DFT results

In experiments on PbF2 (Fm-3m), the volume is 18.02 Å³/atom (diffraction).
Task: estimate the HSEsol result for PbF₂ (lead difluoride) (space group Fm-3m).
Answer: volume 16.9 Å³ per atom

Task: estimate the BEEF-vdW result for D03 triiron aluminide.
Answer: volume 12.1 Å³ per atom